First-principles data

At the GGA-PBEsol level, Cl2 P2 Ti2 Zn1 (Cm) shows a D(E) averaged from about 0.2 eV below to about 0.2 eV above EF of 0.568 states/eV per atom.

At the PET-OMat-S (machine-learned potential) level, Ge1 Sc2 Se2 Te2 (P1) shows a volume of 27.1 Å3/atom.

According to PET-OMat-S (machine-learned potential), wurtzite SiGe (P63mc) (+1.6% biaxial strain in the (10-10) plane) has a volume of 22.5 Å3/atom.

At the GGA-PBE level, Al1 Na1 Pt3 (P6/mmm) shows a D(E) averaged from about 0.2 eV below to about 0.2 eV above EF of 0.346 states/eV per atom.

According to GGA-PBEsol, Ge3 Hf3 N8 (P-6) (+2% (0001) biaxial strain) has a volume of 15.0 Å3/atom.

According to PET-MAD-S 1.6 (machine-learned potential), NaHgAsS3 (Cc) has a bulk elastic modulus of 25 GPa.

At the GGA-PBEsol level, beta-cristobalite silicon dioxide (I-42d) shows a volume of 13.6 Å3/atom. As measured, SiO2 (P3221) has a volume of 12.55 Å³/atom (diffraction).

At the MACE-MPA-0 (machine-learned potential) level, MoIrCoNi (Pmmm) (+3% shear strain between [100] and [001]) shows an energy difference ΔE with respect to the unstrained lattice of 4.664 meV/atom and a τ of 3.876 GPa.

At the r²SCAN level, Ba4VMo2O12 (C2/m) shows a maximum local spin moment of 0.980 Bohr magnetons.

At the MACE-MPA-0+D3(BJ) (machine-learned potential) level, Lu3NbO7 (Cmcm) shows a volume of 12.5 Å3/atom.

According to r²SCAN, MnFe2NiB2 (Fmm2) (+1.8% shear strain between [100] and [010]) has a total magnetic moment per atom of 1.20 μB per atom.

According to PBE+U, Co2 Mn2 O7 (Fdd2) has a total magnetic moment per atom of 0.18 μB per atom.

According to SevenNet-l3i5+D3(BJ) (machine-learned potential), NaLiS2 (P63/mmc) has a G_VRH of 6.00 GPa, a Young's modulus (Voigt–Reuss–Hill average) of 17.15 GPa, an elastic stiffness constant C11 of 62.19 GPa, an elastic stiffness constant C12 of 31.71 GPa, an elastic stiffness constant C13 of 25.74 GPa and an elastic stiffness constant C33 of 75.78 GPa.

At the LAK level, P1 Sb1 Sr1 (P4/nmm) (remark: doubtful: the k-mesh, or the interpolation on it, may be too coarse) shows a D(E) averaged from about 0.2 eV below to about 0.2 eV above EF of 0.097 states/eV per atom.

According to MACE-MPA-0 (machine-learned potential), MoNbWC3 (P3m1) (remark: without LO-TO splitting) has a highest-frequency Γ mode without LO–TO splitting of 564 cm^-1.

According to AM05, A15 Nb3Ir (remark: doubtful: it includes the strain energy of another functional's geometry) has a formation energy of -0.40 eV atom⁻¹.

According to GGA-PBE, Li2 Nb1 O6 Ta1 (R-3) (P = 2.5 GPa) has a hole effective mass mh* harmonically averaged over directions of 1.805 m0.

At the r²SCAN level, magnesium zirconate (MgZrO3) (Cm) (-1.2% (001) biaxial strain) (remark: doubtful) shows a hole effective mass mh* harmonically averaged over directions of 2.928 m0.

According to GGA-PBE, R-phase BFO (-3% (0001) biaxial strain) (remark: not the ground state) has a perpendicular strain ε⊥ along the (0001) normal of 1.664 %.

At the DFT-LDA level, K1 Li1 Nb2 S6 (R32) shows a formation energy of -1.02 eV atom⁻¹.

According to PET-OMAD-S (machine-learned potential), cubic calcium titanium oxide (Pm-3m) (P = 6 GPa) has a volume of 11.0 Å3/atom. In the lab, CaTiO3 (Pnma) at ambient pressure shows a volume of 11.18 Å³/atom (diffraction).

At the DFT-LDA level, Sn2Ge2Se3Te (P4/mmm) (at 0.5 GPa) shows a volume of 24.5 Å3/atom.

At the GGA-PBE level, zirconium oxide (ZrO2) (P42/nmc) (-2.4% (110) biaxial strain) shows a low-frequency dielectric constant of 50.8. As measured, unstrained ZrO2 (tetragonal, P42/nmc) has a static permittivity of 26 (ceramic, 298 K, at 100 kHz).

At the CHGNet 0.3.0 (machine-learned potential) level, Nb7 Ni6 (R-3m) (+2% (0001) biaxial strain) shows a volume of 14.9 Å3/atom.

According to PBE+D3, cadmium diphosphide (CdP2) (P21/c) has a hole effective mass mh* harmonically averaged over directions of 0.350 m0.

At the PBE+U level, Co3 O7 Pb1 Y1 (Cm) shows a formation energy of -1.83 eV atom⁻¹.

According to GGA-PBE, CaFeOS (Cmc21) (at 4 GPa) has a maximum local spin moment of 2.890 Bohr magnetons.

According to SevenNet-l3i5 (machine-learned potential), WTaAl10 (P312) has a bulk elastic modulus of 126 GPa.

According to vdW-DF-cx, Co1 Ni1 Si4 (R-3m) (uniaxial strain ε = -0.8% along [0001]) has a calculated band gap of 0.00 eV.

At the HSE level, a 2D form of gallium(III) phosphide (GaP) (lattice fixed to that of GaAs) shows a valence band maximum below the vacuum level of 5.81 eV.

According to GGA-PBE, Al1 La2 Lu1 O6 (Pm) has a calculated direct band gap of 3.595 eV.

According to GGA-PBE, As7 La2 Ni12 (P-6) has a maximum local spin moment of 0.000 Bohr magnetons.